Computed values

compound	space group	system	theory	remark	result	expt.
Hf$_{2}$ZrSn$_{2}$Se$_{10}$	P$\bar{1}$	-	HSE12s+SOC	-	calculated widest DOS gap near the Fermi level E$_{F}$ 0.379 eV; calculated HOMO-LUMO gap 0.379 eV	-
lanthanum sulfofluoride	P6$_{3}$/mmc	-	hybrid DFT (HSE06)	-	calculated widest DOS gap near the Fermi level E$_{F}$ 2.831 eV; calculated HOMO-LUMO gap 2.831 eV	LaSF (P4/nmm): band gap 2.71 eV (powder, diffuse reflectance)
Ba$_{5}$In$_{4}$S$_{7}$Te$_{4}$	Imm2	Sr-on-Ba substitution (SrBa) (site 1 of 3), with 10% strontium	hybrid DFT (HSE06)	-	calculated widest DOS gap near the Fermi level E$_{F}$ 2.100 eV; calculated HOMO-LUMO gap 2.100 eV	undoped Ba5In4S7Te4 (Imm2): band gap 2.13 eV (optical absorption edge)
CaMgSc$_{4}$O$_{8}$	R3m	Ag-on-Ca substitution (AgCa), 1 out of 4	hybrid DFT (HSE06)	-	calculated widest DOS gap near the Fermi level E$_{F}$ 2.513 eV; calculated HOMO-LUMO gap 1.972 eV; total magnetization of the cell 1 μB; largest on-site spin moment 0.500 μB	-
In$_{4}$Ga$_{2}$P$_{3}$As$_{3}$	Pm	-	HSE12s	-	calculated widest DOS gap near the Fermi level E$_{F}$ 0.939 eV; calculated HOMO-LUMO gap 0.939 eV	-
cadmium diarsenide	Pna2$_{1}$	neutral As vacancy (VAs) (site 1 of 2), 24 atoms/cell	hybrid DFT (HSE06)	-	calculated widest DOS gap near the Fermi level E$_{F}$ 0.753 eV; calculated HOMO-LUMO gap 0.000 eV	undoped CdAs2 (I4122): band gap 1.0 eV (298 K)
M-yttrium orthotantalate	C2/c	Ce-on-Y substitution (CeY), 1 out of 4	DD-r²SCANH	-	calculated widest DOS gap near the Fermi level E$_{F}$ 3.171 eV; calculated HOMO-LUMO gap 2.988 eV; total magnetization of the cell 1 μB; largest on-site spin moment 0.962 μB	undoped YTaO4 (C2/c): optical gap 5.0 eV (single crystal, absorption edge from Tauc plots of polarized transmittance)
chalcopyrite CuBSe$_{2}$	-	I-on-Se substitution (ISe), 1 out of 16	hybrid DFT (HSE06)	doubtful	calculated widest DOS gap near the Fermi level E$_{F}$ 1.064 eV	-
tin dichloride	C2/m	neutral Sn self-interstitial (Sn$_{\mathrm{i}}$), 27 atoms/cell	hybrid DFT (HSE06)	-	calculated widest DOS gap near the Fermi level E$_{F}$ 1.862 eV; calculated HOMO-LUMO gap 1.862 eV	undoped SnCl2 (Pnma): band gap 3.9 eV
calcium monoaluminate	P2$_{1}$/m	vanadium-on-Ca substitution, 1 out of 4	DD-r²SCANH	-	calculated widest DOS gap near the Fermi level E$_{F}$ 6.373 eV; calculated HOMO-LUMO gap 6.373 eV; total magnetization of the cell 3 μB; largest on-site spin moment 2.505 μB	-
potassium metaantimonate	Fd$\bar{3}$m	-	hybrid DFT (HSE06)	-	calculated widest DOS gap near the Fermi level E$_{F}$ 3.059 eV; calculated HOMO-LUMO gap 3.059 eV	-
FrTl2Cl3	I4/mmm	-	DD-PBE0	-	calculated widest DOS gap near the Fermi level E$_{F}$ 5.239 eV; calculated HOMO-LUMO gap 5.239 eV	-
HgZnSSe	P222$_{1}$	Te-on-Se substitution (TeSe), with 25% tellurium	DD-RSH-CAM	-	calculated widest DOS gap near the Fermi level E$_{F}$ 1.171 eV; calculated HOMO-LUMO gap 1.171 eV	-
tungstia	Pbcm	vanadium-on-W substitution, 1 out of 8	hybrid DFT (HSE06)	-	calculated widest DOS gap near the Fermi level E$_{F}$ 2.173 eV; calculated HOMO-LUMO gap 0.000 eV	undoped WO3 (P21/c): band gap 2.8 eV (approximate)
Hg$_{3}$Zn$_{2}$Se$_{5}$	Cm	neutral Zn vacancy (VZn) (site 1 of 2), 30 atoms/cell	DFT (r2SCAN)	-	calculated widest DOS gap near the Fermi level E$_{F}$ 0.384 eV; calculated HOMO-LUMO gap 0.000 eV	-
CsK$_{2}$CoO$_{2}$	I4/mmm	-	PBE0-1/3	-	calculated widest DOS gap near the Fermi level E$_{F}$ 3.742 eV; calculated HOMO-LUMO gap 3.742 eV; largest on-site spin moment 1.918 μB	-